DFT results

With r2SCAN meta-GGA, we obtain for BeHCl (I2<sub>1</sub>2<sub>1</sub>2<sub>1</sub>) a ρ of 1.66 g cm⁻³ and a cohesive energy per atom of 3.31 eV/atom.

Calculations on RbSnI3 (R3c) with r²SCAN+rVV10 yield a volume per atom of 45.0 Å3/atom. Measurements on RbSnI3 (Pnma) find a volume of 41.84 Å³/atom (diffraction).

With r2SCAN meta-GGA, we obtain for BaSrBe<sub>4</sub>P<sub>4</sub> (P4/mmm) a ρ of 3.66 g cm⁻³, an E<sub>compound</sub> − E<sub>competing</sub> phases of 2 meV per atom and a cohesive energy per atom of 4.10 eV/atom.

With HSE06 hybrid DFT, we obtain for KTaO<sub>2</sub> (P-6m2) a calculated minimum direct band gap of 2.40 eV.

Calculations on Ir<sub>2</sub>Se<sub>3</sub> (R-3c) (temperature: 300) with Boltzmann equation in PET-MAD, on a structure that the potential relaxed and DFT didn't yield a mean lattice thermal conductivity κ<sub>L</sub> at 300 K (BTE, machine learning potential) of 18.11 W/m·K, a κ<sub>L</sub> along the highest-κ<sub>L</sub> direction (BTE, MLIP, 300 K) of 18.49 W/m·K, a lowest principal lattice thermal conductivity (LTC) at 300 K from a phonon BTE calculation with a machine learning potential (MLP) of 17.92 W/m·K, a MLIP-based Boltzmann-transport lattice thermal conductivity anisotropy (highest/lowest direction) at 300 K of 1.03, a directionally averaged lattice thermal conductivity κ<sub>L</sub> of the isotopically pure crystal at 300 K from the phonon BTE with an ML potential of 18.57 W/m·K and a MLIP-BTE average phonon linewidth normalized by frequency at 300 K of 0.3 %.

With r²SCAN+rVV10, we obtain for PbBrCl (Pnma) a ρ of 6.13 g cm⁻³, an E<sub>compound</sub> − E<sub>competing</sub> phases of 37 meV per atom and a cohesive energy per atom of 3.21 eV/atom.

With r²SCAN+rVV10, we obtain for Na2ThSb2 (P-3m1) an E<sub>compound</sub> − E<sub>competing</sub> phases of 30 meV per atom.

Calculations on Si2ON2 (Cmc21) with r²SCAN+rVV10 yield a highest zone-centre vibrational wavenumber excluding the longitudinal-optical (LO) shift of 1081 1/cm, a position of the strongest Raman peak between 120 and 400 cm⁻¹ of 191 1/cm, an absolute Raman efficiency of the dominant line in the 120–400 cm⁻¹ window of 75.3 10⁻⁹ per cm and steradian, a total Raman dS/dΩ (non-LO modes, 120–400 cm⁻¹) of 86.3 10⁻⁹ per cm and steradian and an area of the dominant Raman band in the 120–400 cm⁻¹ window normalised to the whole-spectrum area of 77 %.

Calculations on Li2SO4 (I-42m) with DFT (PBEsol) yield a volume per atom of 11.6 Å3/atom. In the lab, Li2SO4 (P21/c) shows a volume of 11.70 Å³/atom (diffraction).

Calculations on ThRhH<sub>6</sub> (R-3m) with DFT (PBEsol) yield a ΔE<sub>f</sub> of -0.44 eV/atom.

Calculations on GaAlN2 (Pmm2) with HSE06 hybrid DFT yield a volume per atom of 10.9 Å3/atom.

Calculations on TiNF (P4/nmm) with r²SCAN+D4 yield a volume per atom of 10.0 Å3/atom.

With r²SCAN, from the optical spectrum, we obtain for MoO<sub>2</sub> (Pbcn) an intraband plasma frequency of 1.80 eV.

Calculations on CsNaO (P2<sub>1</sub>/c) with r2SCAN meta-GGA yield a ρ of 4.09 g cm⁻³, an E<sub>compound</sub> − E<sub>competing</sub> phases of 33 meV per atom and a cohesive energy per atom of 2.74 eV/atom.

Calculations on La2RhO2 (I4/mmm) with r2SCAN meta-GGA yield a ΔE<sub>f</sub> of -2.33 eV/atom.

Calculations on Hg<sub>3</sub>OCl (C2/c) with r2SCAN meta-GGA (remark: without LO-TO splitting) yield a highest phonon wavenumber at q = 0 (without LO–TO splitting) of 519 1/cm.